DFT results

Calculations on Al substituting for Zn (8-fold site) in Sc5CoZn4 (P4/mmm) (1 in 16) with r2SCAN+rVV10 (remark: doubtful: it includes the strain energy of another functional's geometry) yield a substitution energy of -0.16 eV.
Calculations on PtSn₂NbTe₄Se₄ (P2/m) with r2SCAN+D3(BJ) (remark: doubtful: the cell and its end members may not have kept one structure) yield a mixing enthalpy with respect to P2/m NbSn₂PtTe₈ and P2/m NbSn₂PtSe₈ of 4.233 meV/atom.
With rev-vdW-DF2, we obtain for L12 Cu₃Ag (Pm-3m) a density of states within about 0.2 eV of the Fermi energy of 0.306 states/eV per atom.
With HSE06, we obtain for a (001) slab of AgMg₂Sr (Cmcm) (16.9 Å slab) a calculated bandgap of 0.00 eV.
With vdW-DF-cx, we obtain for substitutional Re on the Si site (ReSi) in rutile-type silicon dioxide (substitution level 1/16) a total spin magnetic moment of the cell of 1 μ_B and a maximum local spin moment of 0.655 μ_B.
Calculations on substitutional Ta on the Hf site (TaHf) in GaHf₂N (R-3m) (substitution level 1/14) with PBEsol yield a substitution energy of 1.05 eV.
Experiment gives ScCrO3 (Pnma) an ordered moment of 2.7 μB (for Cr, 1.5 K, neutron powder diffraction). With r2SCAN+rVV10, we obtain for orthorhombic perovskite scandium chromite (remark: not the ground state) a maximum local spin moment of 2.516 μ_B.
With PBEsol, we obtain for the (010) surface of Pd5Au (C2/m) (16.6 Å film) an electron work function of 4.90 eV.
Calculations on substitutional Br on the Se site (BrSe) (next to 2 Au and 1 Mn) in AuMnSe₄ (P2/m) (25% Br doping) with HSE06 yield a total spin magnetic moment of the cell of 3.003 μ_B and a maximum local spin moment of 3.773 μ_B.
Calculations on GaTi₂C (R3m) with HSE06 yield a density of states within about 0.4 eV of the Fermi energy of 0.258 states/eV per atom, an isotropic shear modulus μ (Hill approximation) of 120.8 GPa, a Young's modulus E in the Hill approximation of 286.7 GPa, a C11 of 343.6 GPa, a C12 of 73.69 GPa and a C13 of 60.12 GPa.
With PBEsol, we obtain for substitutional Mn on the Ti site (MnTi) in Ti₂CaO₄ (Cmcm) (substitution level 1/12) a density of states within about 0.4 eV of the Fermi energy of 0.398 states/eV per atom, an electron spin polarization in an energy window around EF of -9.75 %, a total spin magnetic moment of the cell of 3.255 μ_B and a maximum local spin moment of 3.827 μ_B.
With r2SCAN, we obtain for substitutional Te on the Se site (TeSe) in c-sodium tetraselenophosphate (substitution level 1/16) a lattice parameter a of 7.355 angstrom, a mean distance between the dopant and the closest atom of 2.480 angstrom and a per-atom volume change ΔV/V0 of 1.813 %.
With PBEsol, we obtain for substitutional Dy on the Gd site (DyGd) in gadolinium aluminate perovskite (25% Dy doping) a total spin magnetic moment of the cell of 26 μ_B and a maximum local spin moment of 6.791 μ_B.
Calculations on GaNi₄Sr₂Ge (P2₁/m) with PBEsol yield a ΔEf of -0.39 eV/atom.
With HSE06, we obtain for MgFr₂S₂ (Ibam) a lattice parameter a of 7.583 angstrom, a lattice constant b of 14.17 angstrom and a c lattice constant of 6.588 angstrom.
With HSE06, we obtain for Zn₂AgY₅ (Fmmm) a density of states within about 0.4 eV of the Fermi energy of 0.828 states/eV per atom.
Calculations on a (100) slab of SnAg₂CaS₄ (I-42m) (6.1 Å slab) with HSE06 yield an IP of 6.17 eV.
Experimentally, AuRbI4O12 (C2) has a band gap of 2.5 eV. With HISS, we obtain for AuRbI₄O₁₂ (P1) a calculated width of the largest electronic gap close to EF of 4.490 eV and a calculated gap between the highest occupied and lowest unoccupied levels of 4.490 eV.
Calculations on Al₃Ni₂CoZr₃ (P-62m) with LDA yield a density of states within about 0.2 eV of the Fermi energy of 0.735 states/eV per atom.
Calculations on substitutional Cd on the In site (CdIn) in InB₃P₂As₂ (Amm2) (25% Cd doping) with PBEsol+D3(BJ) yield a density of states within about 0.4 eV of the Fermi energy of 0.093 states/eV per atom.
Calculations on a (11-20) slab of ZrHf₂N₂ (R3m) (6.4 Å slab) with HSE12s yield an electron work function of 3.51 eV.
With HSE06, we obtain for substitutional Pd on the Te site (PdTe) (6-fold site) in Te₄O₉ (R-3) (substitution level 1/8) a calculated width of the largest electronic gap close to EF of 2.263 eV, a calculated gap between the highest occupied and lowest unoccupied levels of 0.000 eV, a total spin magnetic moment of the cell of 2 μ_B and a maximum local spin moment of 0.206 μ_B.
Calculations on substitutional Zn on the Pt site (ZnPt) (next to 6 Pt and 6 Sc) in Pt₂Sc (Fddd) (substitution level 1/16) with HSE06 yield a substitution energy of 1.00 eV.
Calculations on RbCsGeCl₃Br (Amm2) with LDA yield a mh* (harmonic average over directions) of 0.231 m_e.
With HSE06, we obtain for a (110) slab of NiRh₄Ir₄ (I4/mmm) (11.3 Å slab) a density of states within about 0.2 eV of the Fermi energy of 0.781 states/eV per atom.
With PBEsol, we obtain for substitutional Sb on the Te site (SbTe) (next to 5 Ba and 1 Ca) in CaBa₃Te₄ (Cmmm) (substitution level 1/16) (remark: doubtful: the moment doesn't fit the electron count, so bands are partly filled on this k-mesh) a total spin magnetic moment of the cell of 0.552 μ_B and a maximum local spin moment of 0.260 μ_B.
With SCAN, we obtain for Ga₂Zr₂Hf (P4/mbm) a density of states within about 0.4 eV of the Fermi energy of 0.995 states/eV per atom.
With r2SCAN, we obtain for a (11-20) slab of CoFe₄Mn₂ (R3m) (4.9 Å slab) a mean distance to the closest neighbouring atom of 2.465 angstrom, a vertical distance between the film's topmost and bottommost nuclei of 4.298 angstrom and a min. internuclear distance of 2.353 angstrom.
Calculations on a (10-11) slab of HfSc₄N₄ (R-3m) (5.5 Å slab) with PBEsol yield an electron work function of 3.44 eV.
With MACE-MPA-0 (machine-learned potential), we obtain for CrZr₂N₃ (Immm) a volume of 11.2 Å^3/atom.
Calculations on Bi₂SrBa₃S (Immm) with PBEsol yield a ΔEf of -1.23 eV/atom.
With r2SCAN, we obtain for a neutral missing Co atom (VCo) (site 2 of 3) in Al₆Co₃RhRu₂ (Pm) (36 atoms per supercell) a density of states within about 0.4 eV of the Fermi energy of 0.349 states/eV per atom.